| crystal | symmetry | case | experiment | theory | remark | result |
|---|---|---|---|---|---|---|
| Cd6SeTe5 | P3m1 | neutral vacancy on the Cd sublattice (V_Cd) (site 2 of 6), 36-atom supercell | - | r²SCAN | - | mean outward shift of the defect site's first shell of neighbours -0.222 Å; largest shift of a host atom 0.277 Å |
| Nb5Mo | Cmmm | - | - | PBEsol | - | volume 17.0 Å³/atom |
| potassium nickel iridium chloride KNiIrCl6 | P312 | neutral H in an interstitial position (H_i), 27-atom supercell, referenced to the pure elements | - | PBEsol | - | formation energy 0.46 eV |
| MgZnS2 | Pna21 | I substituting for S (site 2 of 2), 1 in 16 | - | PBEsol | - | substitution energy 2.62 eV |
| Ti3Au3Zn3AlGa2 | P-1 | - | - | LDA | - | formation energy -0.45 eV/atom |
| BaYCuS3 | Cmcm | Ag substituting for Cu, 1 in 6 | - | r²SCAN | - | calculated widest gap near the Fermi level 1.470 eV; calculated gap between filled and empty levels 1.470 eV |
| intermetallic HfW2Fe9 | R-3m | neutral vacancy on the W sublattice (V_W), 36-atom supercell | - | r2SCAN+rVV10 | - | density of states within about 0.4 eV of the Fermi level 0.666 states/eV per atom; spin polarisation near the Fermi level 0.86 %; net spin moment of the cell 58.93 μB; largest spin moment on one atom 2.571 μB |
| intermetallic Ti2V3Fe | R-3m | neutral Fe-on-vanadium antisite (Fe_V), 24-atom supercell, referenced to the pure elements | - | PET-OMat-S (machine-learned potential) | - | formation energy -0.57 eV |
| Fe6Ge2P | P-62m | - | - | r2SCAN+rVV10 | doubtful: it includes the strain energy of another functional's geometry | formation energy -0.13 eV/atom |
| CaIrB | C2/m | Sr substituting for Ca, 1 in 12 | - | r²SCAN | - | substitution energy 0.18 eV |
| lanthanum fluoride sulfide | P4/nmm | - | optical gap 2.8 eV (at an unstated temperature) | PBEsol | - | calculated band gap 1.28 eV |
| La2FeGe4 | Amm2 | (110) surface, 7.6 Å film | - | r²SCAN | - | magnetic moment 0.37 μB/atom |